Cd3(SH)S2Cl (space group C2/c) by r²SCAN+rVV10 → enthalpy of formation -0.8 eV/atom
Ti9W2O24 (space group C2) by r²SCAN+rVV10 → theoretical density 4.87 g/cm³, energy relative to the most stable decomposition products 34 meV per atom, energy of cohesion 6.80 eV/atom
ZnAl2SiP4 (space group I-42m) by r2SCAN → volume 20 A^3/atom
calcite-type InBO3 (space group R-3c), interstitial H by the study of a defect in DD-RSH-CAM (with r²SCAN's lattice and size correction) → depth of the hydrogen interstitial donor level below the conduction band edge, from DD-RSH-CAM 0.93 eV, defect acceptor ionization energy EA − EV from DD-RSH-CAM 5.42 eV, DD-RSH-CAM energy separation between the deepest defect level and the nearer of the VBM and CBM 0.93 eV, H⁺ interstitial formation energy for EF at the top of the valence band (DD-RSH-CAM, chemical potential set by H2 gas) -3.03 eV
SbSBr (space group Pnma), (102) surface by r²SCAN+rVV10 → surface energy 0.3 J/m²
Tl2MgTe2 (space group Ibam) by r²SCAN+rVV10 → computed direct gap Eg^dir 1.60 eV
Bi2Cu4ThO4S4 (space group I4/mmm), no spin by r²SCAN+rVV10 → volume 16 A^3/atom
Rb2HfTe3 (space group C2/c) by r²SCAN+rVV10 → magnetic moment 0.0 μ_B/atom
Th3SnO7 (space group P4/nmm) by r2SCAN → enthalpy of formation -3.7 eV/atom
MgBeSi2P4 (space group Pc) by HSE06 → computed E_gap 2.3 eV
LuNiIn2 (space group Cmcm), (112) surface, no spin by r2SCAN → work function 4.1 eV
CsSc2S3 (space group P-3m1), (01-13) surface by PBEsol → surface energy 0.5 J/m²
Ba2AlNbO6 (space group R-3m), (01-18) surface by r2SCAN → surface energy 1.0 J/m²
CuGa3O5 (space group P-6m2), (11-20) surface by r²SCAN+U+rVV10 → E_vac − E_VBM 5.4 eV
CeTaNb2C4 (space group R-3m) by r2SCAN → K0 259 GPa
Mn4ScN5 (space group R-3m) by r2SCAN → site magnetic moment (max.) 3.40 Bohr magnetons, magnetisation μ0M 0.00 T, absolute DOS spin polarization at EF 0.00 %, min(E_non-FM) − EFM -90 meV per magnetic atom
RhAs11S12Br12 (space group P1) by HSE06+D3 → enthalpy of formation -0.3 eV/atom
Cu2HgSiS4 (space group Pmn21) by HSE06 → enthalpy of formation -0.5 eV/atom
Zn2Ga4Se5S3 (space group Cm) by r2SCAN → theoretical density 4.68 g/cm³, energy relative to the most stable decomposition products 16 meV per atom, energy of cohesion 3.36 eV/atom
Ba2La8Al2Sb2O3 (space group P4/mmm) by r²SCAN+rVV10 → K0 59 GPa
Sc3In(SH)4S4 (space group P3m1) by r2SCAN → enthalpy of formation -1.1 eV/atom
InGaO2(OH)2 (space group P2_1/m) by HSE06+D3 → computed E_gap 4.5 eV
2H-molybdenum ditelluride (space group P6_3/mmc) by r²SCAN+rVV10 → enthalpy of formation -0.3 eV/atom; vs expt.: MoTe2 (P21/m): formation enthalpy = -84 kJ/mol (powder, 298.15 K, quoted from O'Hare and Hope)
Fe3NiSi4 (space group R3) by r2SCAN → K0 226 GPa
gamma-copper(I) iodide (space group F-43m) by r²SCAN+rVV10 → theoretical density 5.91 g/cm³, energy of cohesion 2.96 eV/atom; vs expt.: density = 5.68 g/cm³ (marshite, cubic, specific gravity), cohesive energy = 2.66 eV per atom (heats of formation)
TlScTe2 (space group R-3m) by r²SCAN+rVV10 → volume 31 A^3/atom
NiGa16Sn7O40 (space group Pmm2) by PBEsol → enthalpy of formation -1.7 eV/atom
MgZr2TiN4 (space group R-3m), (01-18) surface by r2SCAN → surface energy 1.4 J/m²
La2GaAlO6 (space group C2/m) by r2SCAN → magnetic moment 0.0 μ_B/atom
NaMgZn2GaO5 (space group P21) by HSE06 → computed E_gap 3.7 eV
Cu6TaO8Cl (space group Fm-3m) by r²SCAN+U+rVV10 → theoretical density 6.40 g/cm³, energy relative to the most stable decomposition products 12 meV per atom
SnGeO3 (space group R-3) by r2SCAN → computed E_gap 2.8 eV